DFT results

SOGGA run on Ga3 Hf2 (#63) finished: theoretical band gap Eg = 0.00 eV
DFT (r2SCAN) run on La2Ni3 (Cmce), -1% uniaxial strain along [001] finished: lattice constant a = 4.974 Å, b-axis length = 9.642 Å, unit cell dimension c = 7.881 Å, crystal density = 7.977 g/cm^3, average distance from each atom to its closest neighbor = 2.664 Å, shortest Ni nearest-neighbour distance = 2.487 Å; vs lab value: La2Ni3 (Cmce): a = 5.114, b = 9.732, c = 7.907 Å (diffraction, on the paper's own axes)
DFT (r2SCAN) run on Al1 Ga1 La4 Ru4 (#5) finished: atomic volume = 22.2 Å³/atom
DFT (r2SCAN) run on Hf3Si4C7 (R3m) finished: formation energy per atom = -0.21 eV atom⁻¹
hybrid DFT (HSE06) run on C4 N4 Nb1 Ta6 W1 (#42), +1% [010] uniaxial strain finished: theoretical band gap Eg = 0.00 eV
DFT (PBEsol) run on C1 Cr3 P1 (#63) finished: atomic volume = 10.2 Å³/atom
PET-OMat-S (machine-learned potential) run on Co3 Ru2 Si10 (#166), pressurized to 2.5 GPa finished: atomic volume = 13.6 Å³/atom
SOGGA11 run on Ba2 Co1 Se6 Zn1 (#225) (remark: doubtful) finished: N(E) within ~0.2 eV of EF = 1.146 states/eV per atom
HISS run on Ce1 Cu1 Hf2 N4 (#63) finished: magnetic moment = 0.12 Bohr magnetons per atom
TM run on MgZrPd2 (P4/mmm) finished: N(E) within ~0.2 eV of EF = 0.795 states/eV per atom, mean carrier speed at the Fermi energy = 3.831 10⁵ m/s, energy relative to the Fm3̄m phase = 24.80 meV per atom
HSE06+D3 run on Ga1 S1 Se1 Tl1 (#186), +2.4% [112̄0] uniaxial strain finished: mean strain normal to the load axis = -0.612 %
PET-OMat-S (machine-learned potential) run on Sn1 Te5 Zn4 (#44) finished: lowest Γ-point phonon frequency excluding acoustic modes (imaginary reported as negative) = 24.17 cm⁻¹